SevenNet-l3i5+D3(BJ) (machine-learned potential) predicts that rhombohedral Mg2PCl (space group R3m, #160) (remark: without LO-TO splitting) has a highest-frequency Γ mode without LO–TO splitting of 461 cm-1.
Experiment gives unstrained LiAsF6 (R-3) a highest zone-centre phonon of 712 cm⁻¹ (powder, infrared absorption). PBEsol predicts that LiAsF6 (space group R-3) (+3.38% shear strain between [11-20] and [1-100]) (remark: without LO-TO splitting) has a highest-frequency Γ mode without LO–TO splitting of 666 cm-1.
PBEsol gives InGaN2 (space group P-4m2) (+1% biaxial strain in the (001) plane) (remark: without LO-TO splitting) a highest-frequency Γ mode without LO–TO splitting of 601 cm-1.
PET-OMat-S (machine-learned potential) predicts that KScGa8 (space group C2/m) (remark: without LO-TO splitting) has a highest-frequency Γ mode without LO–TO splitting of 219 cm-1.
PET-OMat-S (machine-learned potential) gives orthorhombic ordered TaAs0.5P0.5 (space group Imm2, #44) (remark: without LO-TO splitting) a highest-frequency Γ mode without LO–TO splitting of 377 cm-1.
PET-MAD-S 1.6 (machine-learned potential) predicts that monoclinic TiPt3Si4 (space group Pm, #6) (remark: without LO-TO splitting) has a highest-frequency Γ mode without LO–TO splitting of 397 cm-1.
As measured, Ge0.25Si0.75 (diamond-type random alloy, Fd-3m) has a highest zone-centre phonon of 502 cm⁻¹ (film, 300 K, Raman scattering). GFN1-xTB (tight binding) gives trigonal ordered Ge0.25Si0.75 (space group P3m1, #156) ((0001) in-plane biaxial strain of +3%) (remark: without LO-TO splitting) a highest-frequency Γ mode without LO–TO splitting of 392 cm-1.
PET-OMat-S (machine-learned potential) gives tetragonal KCoO2 (space group I-42d, #122) (remark: without LO-TO splitting) a highest-frequency Γ mode without LO–TO splitting of 618 cm-1.
SevenNet-l3i5 (machine-learned potential) predicts that trigonal LaYFe2O6 (space group P-3m1, #164) (remark: not the ground state; without LO-TO splitting) has a highest-frequency Γ mode without LO–TO splitting of 706 cm-1.
vdW-DF2 predicts that rhombohedral ordered CdSe0.5Te0.5 (space group R3m, #160) ((0001) in-plane biaxial strain of -3%) (remark: without LO-TO splitting) has a highest-frequency Γ mode without LO–TO splitting of 162 cm-1.
PBE gives tetragonal CrTiN2 (space group P4/mmm, #123) (remark: without LO-TO splitting) a highest-frequency Γ mode without LO–TO splitting of 531 cm-1.
SevenNet-l3i5 (machine-learned potential) predicts that TaSbS5 (space group I4mm) (remark: without LO-TO splitting) has a highest-frequency Γ mode without LO–TO splitting of 499 cm-1.
GFN1-xTB (tight binding) gives tetragonal CSi3 (space group P-4m2, #115) (remark: without LO-TO splitting) a highest-frequency Γ mode without LO–TO splitting of 526 cm-1.
In the lab, HgTe (zinc blende, F-43m) shows a highest zone-centre phonon of 116 cm⁻¹ (film, 1.5 K, resonant Raman scattering). revPBE+D3(BJ) gives cubic HgTe (mercury telluride) (space group F-43m, #216) (+0.8% strain applied along the [001] axis) (remark: without LO-TO splitting) a highest-frequency Γ mode without LO–TO splitting of 116 cm-1.
vdW-DF-cx gives tetragonal Li2PbSn (space group P4/mmm, #123) (+3% strain applied along the [110] axis) (remark: without LO-TO splitting) a highest-frequency Γ mode without LO–TO splitting of 317 cm-1.
PET-OMat-S (machine-learned potential) predicts that hexagonal ordered Ta0.4Nb0.6N (space group P-6m2, #187) ((0001) in-plane biaxial strain of -1.5%) (remark: without LO-TO splitting) has a highest-frequency Γ mode without LO–TO splitting of 659 cm-1.
In the lab, unstrained SnO2 (rutile, P42/mnm) shows a highest zone-centre phonon of 779.2 cm⁻¹ (powder, Raman). rigid-ion Morse (force field) predicts that rutile SnO2 (space group P42/mnm) (+1.5% uniaxial strain along [001], other dimensions held) (remark: without LO-TO splitting) has a highest-frequency Γ mode without LO–TO splitting of 843 cm-1.
PBEsol predicts that HfSn2SiO8 (space group Cmmm) (+1.5% biaxial strain in the (001) plane) (remark: without LO-TO splitting) has a highest-frequency Γ mode without LO–TO splitting of 772 cm-1.
Experiment gives GaN (F-43m) a highest zone-centre phonon of 552 cm⁻¹. PET-OMat-S+D3(BJ) (machine-learned potential) gives zincblende gallium nitride (space group F-43m, #216) (remark: without LO-TO splitting) a highest-frequency Γ mode without LO–TO splitting of 529 cm-1.
PET-OMat-S (machine-learned potential) predicts that tetragonal BiSb (bismuth antimonide) (space group P4/mmm, #123) (remark: without LO-TO splitting) has a highest-frequency Γ mode without LO–TO splitting of 64 cm-1.
PBEsol gives cubic LiPtGa2 (space group Fm-3m, #225) (remark: without LO-TO splitting) a highest-frequency Γ mode without LO–TO splitting of 357 cm-1.
PBEsol predicts that rhombohedral ScBi2FeO6 (space group R3, #146) ((0001) in-plane biaxial strain of +0.75%) (remark: not the ground state; without LO-TO splitting) has a highest-frequency Γ mode without LO–TO splitting of 624 cm-1.
PET-OMat-S (machine-learned potential) gives tetragonal CsYHf2O6 (space group P4/mmm, #123) (remark: without LO-TO splitting) a highest-frequency Γ mode without LO–TO splitting of 800 cm-1.
PBEsol predicts that L12 TiPd3 (space group Pm-3m, #221) (constrained to the TiZn3 lattice) (remark: without LO-TO splitting) has a highest-frequency Γ mode without LO–TO splitting of 221 cm-1.